MACE-MPA-0 (machine-learned potential) gives Pb₇SSe₄Te₂ [R-3m] a volume per atom of 31.2 Å³/atom.
DFT (PBEsol) gives Cd2Zn4S3Se3 [P3m1] a volume per atom of 22.5 Å³/atom.
PET-OMat-S (machine-learned potential) gives Ti3MoB4 [R-3m] a volume per atom of 11.4 Å³/atom.
HSE06 hybrid DFT gives N-Nb2O5 [C2/m] (+1% biaxial strain in the (001) plane) a volume per atom of 14.2 Å³/atom. Experimentally, unstrained Nb2O5 (C2/c) has a volume of 11.91 Å³/atom (diffraction).
r2SCAN meta-GGA predicts that V₅Ge₃ [P6₃/mcm] ((0001)-plane biaxial strain: -1.5%) (remark: doubtful) has a volume per atom of 13.8 Å³/atom. In the lab, unstrained V5Ge3 (P63/mcm) shows a volume of 14.23 Å³/atom (diffraction).
DFT (PBEsol) gives CaPb3Ge2O8 [C2] (-1% uniaxial strain along [010]) a volume per atom of 15.0 Å³/atom.
PET-OMat-S (machine-learned potential) predicts that Cu₅PtCo [Cm] ((001)-plane biaxial strain: +2%) has a volume per atom of 12.6 Å³/atom.
DFT (PBEsol) gives NbTaSc₂O₈ [Pnc2] a volume per atom of 11.5 Å³/atom.
r2SCAN meta-GGA predicts that Au₃Mo₄O₁₂ [Im-3] ((001)-plane biaxial strain: -2%) has a volume per atom of 11.6 Å³/atom.
MACE-MPA-0 (machine-learned potential) predicts that HfZnGa2 [P4/mmm] has a volume per atom of 16.6 Å³/atom.
HSE06 hybrid DFT gives Sn₄AuK₃ [Pmmn] (pressurized to 1 GPa) a volume per atom of 35.0 Å³/atom.
r2SCAN+D3(BJ)-ATM predicts that C6H5I2N [P212121] (-1% biaxial strain in the (010) plane) has a volume per atom of 14.4 Å³/atom. Experimentally, unstrained C6H5I2N (P212121) has a volume of 14.58 Å³/atom (200 K, diffraction).
r2SCAN meta-GGA predicts that GaNi₆Ti [P4/mmm] has a volume per atom of 11.2 Å³/atom.
r2SCAN+rVV10 gives CrGeO₃ [Pmma] (nonmagnetic calculation) a volume per atom of 10.2 Å³/atom.
rVV10 predicts that C₂₀H₁₄N₂O₈ [P-1] has a volume per atom of 9.5 Å³/atom. In experiments on C20H14N2O8 (P-1), the volume is 9.84 Å³/atom (296 K, diffraction).
HSE06 hybrid DFT predicts that Pb2Hg2STe3 [P3m1] has a volume per atom of 37.6 Å³/atom.
r2SCAN+rVV10 predicts that RuAg₂Br₆ [R-3] has a volume per atom of 26.1 Å³/atom.
DFT (PBEsol) predicts that Au2CuAs [P4/mmm] has a volume per atom of 16.1 Å³/atom.
HSE06+D3 gives thiourea (thiocarbamide) phase VI (pressurized to 1 GPa) a volume per atom of 10.0 Å³/atom.
GFN1-xTB (tight binding) predicts that SiGe₄C₃ [I-42m] has a volume per atom of 15.1 Å³/atom.
GFN1-xTB (tight binding) gives TiMoS4 [P-6m2] (-1% biaxial strain in the (0001) plane) (remark: doubtful: it relaxed to a cell whose proportions differ from the given one's by over 8%) a volume per atom of 17.3 Å³/atom.
GFN1-xTB (tight binding) gives cubic titanium(IV) sulfide a volume per atom of 18.8 Å³/atom. Experiment gives TiS2 (C2/m) a volume of 39.12 Å³/atom (diffraction).
DFT (PBEsol) gives CuWBa₂O₆ [I4/mmm] ((001)-plane biaxial strain: +2%) a volume per atom of 13.1 Å³/atom. Experiment gives unstrained CuWBa2O6 (I4/m) a volume of 13.37 Å³/atom (diffraction).
DFT (PBEsol) gives NiPt₂PdGe₂ [P3m1] (under uniaxial strain of +1.5% in the [1-100] direction) a volume per atom of 14.8 Å³/atom.
WC predicts that HgInLaTe₃ [Cmcm] has a volume per atom of 32.5 Å³/atom.
HSE06 hybrid DFT gives Sr₄Te₃ [R-3m] a volume per atom of 41.2 Å³/atom.
DFT (PBEsol) gives Cu2HgSnS2Se2 [P1] (at 2 GPa) a volume per atom of 21.9 Å³/atom.
PET-OMat-S (machine-learned potential) predicts that dizinc titanate [P4₃22] has a volume per atom of 11.2 Å³/atom. As measured, it has a volume of 10.81 Å³/atom (diffraction).
DFT (PBEsol) gives CdMg₃CsAs₃ [Pmm2] a volume per atom of 26.5 Å³/atom.
r2SCAN meta-GGA gives W₂BiNaSe₈ [C2/m] a volume per atom of 26.8 Å³/atom.
DFT (PBEsol) gives AuSbAs [P2₁3] (pressurized to 4 GPa) a volume per atom of 21.4 Å³/atom.
SevenNet-0 (machine-learned potential) predicts that PdPt3Si4 [P-1] (-3% uniaxial strain along [100]) has a volume per atom of 15.2 Å³/atom.